crystal  space group  experiment  theory  result
zirconium(IV) nitride  P6$_3$/m, hexagonal  Zr3N4 (I-43d): volume 10.94 Å³/atom (diffraction)  r²SCAN  volume per atom 15.0 Å^3/atom
wurtzite ZnS  P63mc  band gap 3.91 eV (2H, 2 K, gap at Gamma)  DD-r2SCANH with spin-orbit coupling  calculated energy band gap 4.00 eV
SmSeO5H(001) surface  P-1  -  r2SCAN+rVV10  specific surface energy 0.46 J/m²
cesium zirconate  Cmcm, orthorhombic  -  HSE  magnetic moment 0.00 Bohr magnetons per atom